Computed values

Task: estimate the PBEsol result for RbSmS2 (R-3m).
Answer: volume 27.8 Å³/atom
When RbSmS2 (R-3m) is measured, the volume is 28.34 Å³/atom (293 K, diffraction).

Task: estimate the PET-MAD-S 1.6 (machine-learned potential) result for TiTaSi4 (#22).
Answer: volume 14.1 Å³/atom

Task: estimate the PBEsol result for ScInAlN3 (#44).
Answer: volume 10.8 Å³/atom

Q: What does PBE give for ScCoTe (#216)?
A: The volume is 18.5 Å³/atom.

Task: estimate the Stillinger-Weber (force field) result for Cd5STe4 (Cm).
Answer: volume 32.0 Å³/atom

Task: estimate the bond-order (force field) result for Cd3SeTe2 (#119).
Answer: volume 31.7 Å³/atom

Q: What does LDA give for GeSb2Se4 (R3m)?
A: The volume is 25.0 Å³/atom.

Q: What does PET-OMat-S+D3(BJ) (machine-learned potential) give for TaNbBr5Cl3 (#1)?
A: The volume is 27.6 Å³/atom.